The (2-1-12) facet of trigonal Ba3Pb6Te2Se7 [No. 162] was studied in r²SCAN+rVV10, where its ionization energy equals 4.47 eV. Within HSE, cubic TeO2 [No. 206] (carriers: electrons) is found to have a me* (HSE06, lightest direction) of 0.42 m_e, a HSE06 electron effective mass along the heaviest direction of 0.42 m_e, an assured DOS mass md* for electrons from HSE06 of 0.40 m_e, a HSE06 Fermi surface complexity factor for electrons of 0.9, an assured electron complexity factor (HSE06) of 0.9 and a smallest HSE06-calculated vertical energy difference between the electron band and the next band near the CB edge of 1 eV. Within HSE06+D3, α-PbO [P4/nmm] is found to have a magnetic moment of 0.00 Bohr magnetons per atom. Within r²SCAN+U, monoclinic ZnFe2(AsO4)2(OH)2 [No. 14] is found to have an average volume per atom of 11.1 A^3/atom. Experimentally, it has a volume of 10.94 Å³/atom (diffraction). Pt5SnP [P4/mmm] was studied in r²SCAN, where its crystal density equals 16.80 g/cc, its signed distance to the hull of all other phases (positive above) equals 19 meV per atom, its energy of cohesion equals 5.42 eV atom⁻¹ and its DOS at the Fermi level equals 0.33 per eV per atom. Within r²SCAN, a dilute O solute in Sc4Ta2C5 [P2/m] is found to have an enthalpy of solution of O substituting for C of -7.48 eV, a heat of solution of oxygen on the carbon sublattice at the solubility limit of -0.63 eV and a volume change per O atom substituting for C of -3.5 Å^3. Within r²SCAN+D4, rhombohedral ScHfAsS2 [No. 166] is found to have a K0 of 40 GPa. Within r²SCAN, monoclinic LiCaLaTeO6 [No. 7] is found to have a crystal density of 5.54 g/cc, a signed distance to the hull of all other phases (positive above) of 6 meV per atom and an energy of cohesion of 5.24 eV atom⁻¹. Within r²SCAN+rVV10, rhombohedral Ca3Pb4Se7 [No. 146] is found to have a crystal density of 6.41 g/cc, a signed distance to the hull of all other phases (positive above) of 17 meV per atom and an energy of cohesion of 4.07 eV atom⁻¹. tetragonal BaLuHO2 [No. 123] was studied in r²SCAN, where its ΔEf equals -2.64 eV atom⁻¹. hexagonal CsPrO2 [No. 194] was studied in r²SCAN (remark: 4f moments left out), where its magnetic moment equals 0.00 Bohr magnetons per atom. Within r²SCAN, the (01-12) facet of trigonal ZrCu2As2 [No. 164] is found to have a work function Φ of 4.41 eV. wadeite-type Rb2TiSi3O9 was studied in DD-RSH-CAM with spin-orbit coupling, where its calculated DD-RSH-CAM direct–fundamental gap difference Eg,dir − Eg equals 0.00 eV. The (110) facet of orthorhombic Zr5Ir3Au7 [No. 44] was studied in r²SCAN, where its specific surface energy equals 1.34 J/m². cinnabar-type HgTe was studied in r²SCAN, where its energy separation to the next band at the valence band maximum equals 0.26 eV. The (105) surface of SmRh2Si2 [I4/mmm] was studied in r²SCAN, where its work function Φ equals 3.82 eV. Within r²SCAN, LaRu2SiC [Cmcm] is found to have a crystal density of 7.88 g/cc, a signed distance to the hull of all other phases (positive above) of -16 meV per atom, an energy of cohesion of 6.37 eV atom⁻¹ and a DOS at the Fermi level of 0.52 per eV per atom. The (0001) facet of rhombohedral Al6CrO12 [No. 148] was studied in r²SCAN+rVV10, where its depth of the valence band maximum below the vacuum level in semilocal DFT equals 7.68 eV and its semi-local DFT electron affinity (EA) equals 6.54 eV. triclinic GeAs [No. 2] was studied in HSE, where its calculated band-gap energy equals 1.87 eV. In the lab, GeAs (monoclinic layered, C2/m) shows a band gap of 0.8 eV (single crystal, 77 K, scanning tunnelling spectroscopy). Ca3CeAgV3O13 [P-1] was studied in r²SCAN+U, where its calculated direct band gap equals 1.16 eV. Within r²SCAN, monoclinic Zn3Ga4Al3Ge3N13 [No. 4] is found to have a ΔEf of -0.72 eV atom⁻¹. The (10-14) facet of rhombohedral NdMg2SbO6 [No. 148] was studied in r²SCAN, where its specific surface energy equals 1.40 J/m². orthorhombic CuReO4 [No. 62] was studied in r²SCAN+U+rVV10, where its K0 equals 38 GPa. Experimentally, CuReO4 (I41cd) has a bulk modulus of 26 GPa (295 K, synchrotron X-ray diffraction in a diamond anvil cell with helium). monoclinic MoTeSe [No. 12] was studied in r²SCAN+rVV10, where its magnetic moment equals 0.00 Bohr magnetons per atom.